Within SevenNet-0 (machine-learned potential), hexagonal NaFeSn (#194) (remark: not the ground state; without LO-TO splitting) is found to have an ω_max(Γ) of 261 cm^-1.

Within SevenNet-0 (machine-learned potential), tetragonal PbSi₂N₄ (#122) (remark: without LO-TO splitting) is found to have an ω_max(Γ) of 808 cm^-1.

trigonal Zn₂SeTe (#156) was studied in PET-MAD-S 1.6 (machine-learned potential) (remark: without LO-TO splitting), where its ω_max(Γ) equals 207 cm^-1.

As measured, unstrained NaFeAs (P4/nmm) has a highest zone-centre phonon of 281 cm⁻¹ (single crystal, polarised Raman scattering). tetragonal sodium iron arsenide (#129) (uniaxial [001] strain of +2%) was studied in r²SCAN (remark: doubtful; without LO-TO splitting), where its ω_max(Γ) equals 307 cm^-1.

As measured, unstrained BAs (zinc blende, F-43m) has a highest zone-centre phonon of 698 cm⁻¹ (single crystal, 294 K, Raman spectroscopy). Within GFN1-xTB (tight binding), hexagonal boron arsenide (#194) (-0.5% biaxial strain parallel to (0001)) (remark: without LO-TO splitting) is found to have an ω_max(Γ) of 877 cm^-1.

In the lab, InN (F-43m) shows a highest zone-centre phonon of 457 cm⁻¹ (film, Raman scattering). Within DFT-LDA, cubic indium nitride (-1% biaxial strain parallel to (001)) (remark: without LO-TO splitting) is found to have an ω_max(Γ) of 479 cm^-1.

Within revPBE, rock-salt HfN (Fm-3m) (remark: without LO-TO splitting) is found to have an ω_max(Γ) of 476 cm^-1.

As measured, unstrained TiO2 (rutile, P42/mnm) has a highest zone-centre phonon of 826 cm⁻¹ (B2g, highest Raman-active mode). Within GGA-PBE, rutile titanium dioxide (#136) (+1.5% (001) biaxial strain, out-of-plane dimension fixed) (remark: without LO-TO splitting) is found to have an ω_max(Γ) of 735 cm^-1.